First-principles data

Ga5Al2SbAs6 in R3m, at 2 GPa | GFN1-xTB (tight binding) | average volume per atom 23 Å^3/atom
Cs3BrI2 in I4/mmm | PBE | orientationally averaged electronic relative permittivity ε_r,∞ 2.767
Al2BiScO6 in P4/mmm | LDA (remark: without LO-TO splitting) | top zone-centre optical mode 900 1/cm
AlGaNAs in P3m1, +4.5% uniaxial strain along [1-100] | PBEsol | average volume per atom 17 Å^3/atom
YSc3InN5 in R3m, +3.6% biaxial strain in the (0001) plane | PBEsol | E(ε) − E(0) 39.34 meV/atom | mean in-plane stress σ_∥ (positive = tensile) 13.85 GPa
lithium niobate-type ZnGeO3 | PBEsol | formation enthalpy -1.6 eV atom⁻¹
PtRb2Cl4 in P4/mmm, +3% uniaxial strain along [110] | PBE | average volume per atom 33 Å^3/atom
VMoCo2P4 in P-6m2 | LDA | average DOS within approximately ±0.2 eV of the Fermi level 0.431 states/eV per atom
24R-SiC in R3m, +0.8% biaxial strain in the (10-10) plane | MEAM (force field) | E(ε) − E(0) 1.926 meV/atom | mean in-plane stress σ_∥ (positive = tensile) 3.693 GPa
Hf3SnO8 in Immm | PBEsol | crystal density 8.776 g/cm³ | avg. NN distance r_NN 2.071 Å | lattice constant a 6.404 Å | lattice constant b 6.779 Å | lattice parameter c 6.818 Å | average Hf-site bond length (6 nearest neighbors) 2.076 Å
ZrPI, 2D slab, +2% biaxial strain in its plane | HSE06@PBE (remark: doubtful) | ionization potential (IP) 6.9 eV
ScCl3, 2D slab | PBE | electron band mass 4.47 m_0
WBa3Se6 in Fm-3m | PBE | crystal density 5.312 g/cm³ | avg. NN distance r_NN 2.833 Å | lattice constant a 11.02 Å | mean first-shell distance at the Se site 2.503 Å
chalcopyrite InCuSe2 | revPBE+D3 | wavenumber of the lowest-lying optical phonon at the Brillouin zone centre (negative if imaginary) 44.71 1/cm
WZrN2 in R-3m | PBE | crystal density 11.36 g/cm³ | avg. NN distance r_NN 2.215 Å | lattice constant a 3.182 Å | lattice parameter c 15.15 Å | average W-site bond length (6 nearest neighbors) 2.200 Å
cristobalite-type GeO2 in P41212 | PBE | E − E(P6222) -59.17 meV/atom
δ-NbN | PBE | average DOS within approximately ±0.2 eV of the Fermi level 0.498 states/eV per atom | mean carrier speed at the Fermi energy 8.283 10⁵ m/s | G_VRH 134.1 GPa | isotropic Young's modulus in the Voigt–Reuss–Hill (VRH) scheme 351.3 GPa | elastic stiffness constant C11 654.0 GPa | elastic stiffness constant C12 135.6 GPa [experimental value: shear modulus = 165 GPa (Voigt average of elastic constants measured by neutron scattering), Young's modulus = 400 GPa (sound velocity), C11 = 608 GPa (295 K, neutron scattering), C12 = 134 GPa (295 K, neutron scattering)]
InY2AlN4 in P-4m2 | SCAN | average volume per atom 15 Å^3/atom
CuAu-ordered Ga2SbAs in P-4m2, +2.25% biaxial strain in the (100) plane | PW91 | average volume per atom 28 Å^3/atom
TiZrPb2O6 in R3m | PBEsol | E − E(Amm2) -1.43 meV/atom
TiTa2C3 in P-3m1, -3% uniaxial strain along [0001] | PBEsol | average DOS within approximately ±0.2 eV of the Fermi level 0.315 states/eV per atom | E(ε) − E(0) 14.68 meV/atom | uniaxial stress (tension positive) -14.30 GPa
GeHf2N4 in P21/m | AM05 | electron band mass 0.43 m_0
HgNaBr2 in R-3m | PET-OMat-S (machine-learned potential) | elastic stiffness constant C44 7.77 GPa | Poisson's ratio (Voigt–Reuss–Hill average) 0.336 | longitudinal acoustic velocity (polycrystalline average) 2.371 km s⁻¹ | shear sound speed (polycrystalline) 1.179 km s⁻¹ | elastic Debye temperature θ_D 126.7 K
antiferrodistortive TiSrO3 | PBE | calculated band gap 2.0 eV [experimental value: band gap = 3.2 eV (single crystal, 4.2 K, spectroscopic ellipsometry)]
InScSi2O7 in C2, +2% biaxial strain in the (001) plane, other dimensions held | SevenNet-l3i5 (machine-learned potential) | E(ε) − E(0) 9.816 meV/atom | mean in-plane stress σ_∥ (positive = tensile) 6.208 GPa
SnGeO2 in P4/nmm, -0.75% biaxial strain in the (001) plane | HSE06@PBE | calculated lowest direct band-gap energy E_dir 2.701 eV
NbMo3S7Se in Pm, -3% biaxial strain in the (001) plane | r2SCAN+D3(BJ) | maximum distance from Mo to its first-shell neighbors 2.511 Å | strain perpendicular to the (001) plane 1.172 %
SnSi3Ge4 in P3m1, +3.6% biaxial strain in the (0001) plane | MACE-MPA-0 (machine-learned potential) | average volume per atom 25 Å^3/atom
Ti2SrBaO6 in P4mm, +1.5% biaxial strain in the (001) plane | rigid-ion Morse (force field) (remark: doubtful) | E(ε) − E(0) 3.935 meV/atom | mean in-plane stress σ_∥ (positive = tensile) 3.266 GPa
Ni2Pt3MnPd2 in Cmmm | PBEsol | average volume per atom 14 Å^3/atom
Nb2HfCN2 in Immm | PBE | average DOS within approximately ±0.4 eV of the Fermi level 0.395 states/eV per atom
Sn2LaNaO6 in Fm-3m, at 5 GPa | LDA | average volume per atom 12 Å^3/atom